Calculated properties

- rock-salt PbSe (Fm$\bar{3}$m), P = 4 GPa: PET-OMAD-S (machine-learned potential) longitudinal wave velocity of the polycrystalline aggregate 3.312 km s⁻¹, aggregate shear-wave velocity V$_{S}$ 1.645 km s⁻¹, Θ$_{D}$ (elastic) 184.5 K [experiment: PbSe (Fm-3m) at ambient pressure: longitudinal speed of sound = 3200 m/s (300 K, ultrasonic pulse-echo), Debye temperature = 156 K (0 K); PbSe (NaCl type, Fm-3m) at ambient pressure: transverse speed of sound = 1760 m/s]
- half-Heusler MgNiBi: r²SCAN (remark: doubtful: it includes the strain energy of another functional's geometry) ΔE$_{f}$ -0.21 eV/atom
- tetragonal AlIn$_{2}$N$_{2}$P (I$\bar{4}$m2): PBE theoretical bandgap energy 0.00 eV
- alpha-MgH$_{2}$ (P4$_{2}$/mnm), uniaxial [110] strain of +1%, laterally clamped: AM05 energy relative to the unstrained structure 0.333 meV atom⁻¹, axial stress under uniaxial loading (tensile positive) 1.032 GPa
- hexagonal IrRhCu$_{6}$ (P$\bar{6}$m2): PBEsol bulk modulus B 203 GPa
- trigonal Li$_{2}$F (P$\bar{3}$m1), in the unit cell of Ag$_{2}$F: PW91 theoretical bandgap energy 0.00 eV
- Mo2GeSi3 (P4mm): PBEsol bulk modulus B 208 GPa
- HfZr2TiN4 (I-4m2): PBEsol ΔE$_{f}$ -1.88 eV/atom
- Cu3AgI4 (P-43m): PET-OMAD-S (machine-learned potential) ΔE$_{f}$ -0.25 eV/atom
- orthorhombic WMoIrCu (Pmm2): PBEsol atomic volume 14.1 Å^3/atom
- TlSe-type TlInSe$_{2}$: PBEsol bulk modulus B 30 GPa
- wurtzite InN (P6$_{3}$mc), +2.4% (0001) biaxial strain: TPSS atomic volume 16.4 Å^3/atom [experiment: unstrained InN (P63mc): volume = 15.39 Å³/atom (diffraction)]
- tetragonal Hf$_{2}$ZrTaN$_{4}$ (I$\bar{4}$m2): PBEsol atomic volume 11.2 Å^3/atom
- rhombohedral SrSi$_{2}$ (R$\bar{3}$m): r²SCAN ΔE$_{f}$ -0.37 eV/atom [experiment: SrSi2 (I41/amd): formation enthalpy = -120.9 kJ/mol (298 K, Knudsen effusion mass spectrometry and weight loss)]
- B3 ZnO, +1% uniaxial deformation along [001]: PBEsol on HSE06 bands with spin–orbit coupling spherically averaged electron mobility μ$_{n}$ (300 K) 313.6 cm²/Vs, electron mobility μ$_{e}$ in the loading direction at T = 300 K 312.6 cm²/Vs, electron mobility μ$_{e}$ at 300 K averaged over directions normal to the stress axis 314.1 cm²/Vs [experiment: unstrained ZnO (wurtzite, P63mc): electron mobility = 200 cm²/(V s) (bulk)]
- Mg2Cd (Fm-3m): PBEsol intrinsic resistivity at 300 K 6.3 uOhm cm
- trigonal GaSbBP$_{3}$ (P3m1), in the unit cell of GaAlBP$_{3}$: PBEsol DOS within ~0.2 eV of E$_{F}$ 0.506 states/eV per atom
- trigonal YScGaN$_{3}$ (P3m1), in the unit cell of YScInN$_{3}$: LDA harmonic mean of the directional hole effective masses 0.589 mₑ
- hexagonal close-packed Re: revTPSS DOS within ~0.2 eV of E$_{F}$ 0.826 states/eV per atom, average v$_{F}$ 5.800 10⁵ m/s
- tetragonal InAl$_{2}$As$_{2}$Sb (I$\bar{4}$m2): PBEsol elastic stiffness coefficient c$_{13}$ 45.61 GPa, elastic stiffness coefficient c$_{33}$ 87.47 GPa, elastic stiffness coefficient c$_{44}$ 40.22 GPa, Poisson's ratio (Voigt–Reuss–Hill average) 0.278, H$_{V}$ (empirical estimate) 4.694 GPa, longitudinal wave velocity of the polycrystalline aggregate 4.706 km s⁻¹
- zinc-blende GaP (F$\bar{4}$3m), -2% (111) biaxial strain: PBEsol total (electronic + ionic) dielectric constant 12.3 [experiment: unstrained GaP (F-43m): static permittivity = 10.7 (table mostly at 300 K)]
- cubic Ta (Im$\bar{3}$m), P = 3 GPa: PBEsol DOS within ~0.2 eV of E$_{F}$ 1.286 states/eV per atom, average v$_{F}$ 6.225 10⁵ m/s, unscreened plasma energy averaged over polarisation directions 9.225 eV, direction-averaged resistivity scaling figure of merit (ρ$_{0λ}$) 4.078 10⁻¹⁶ Ω m² [experiment: Ta (Im-3m) at ambient pressure: plasma energy = 7.2 eV (295 K, Drude fit)]
- NaYS2 (R-3m): PBEsol isotropic shear modulus μ (Hill approximation) 31.84 GPa, Hill-averaged Young's modulus 78.43 GPa, elastic stiffness coefficient c$_{11}$ 111.1 GPa, elastic stiffness coefficient c$_{12}$ 29.08 GPa, elastic stiffness coefficient c$_{13}$ 25.25 GPa, elastic stiffness coefficient c$_{33}$ 69.01 GPa
- W2RhAl5 (P4/mmm): PET-OMat-S (machine-learned potential) ΔE$_{f}$ -0.13 eV/atom